| Crystal | Symmetry | System | Method | Result | observed |
|---|---|---|---|---|---|
| Rh4Ni3PtGe4 | P-43m | at 3 GPa | vdW-DF-cx | density of states N(E) averaged over approximately EF ± 0.4 eV 0.454 states/eV per atom | - |
| Sr3Fe2O4Cl2 | I4/mmm | - | DFT-r2SCAN | density of states N(E) averaged over approximately EF ± 0.4 eV 0.232 states/eV per atom; spin polarisation in the vicinity of the Fermi level -69.06 %; largest on-site spin moment 3.476 μ_B | ordered moment = 2.82 μB (for Fe) |
| Co6PtNi5 | Immm | - | DFT-r2SCAN | density of states N(E) averaged over approximately EF ± 0.4 eV 0.826 states/eV per atom; spin polarisation in the vicinity of the Fermi level -67.10 %; largest on-site spin moment 1.976 μ_B | - |
| Ge3Si2C | P3m1 | - | SCAN | density of states N(E) averaged over approximately EF ± 0.4 eV 0.113 states/eV per atom | - |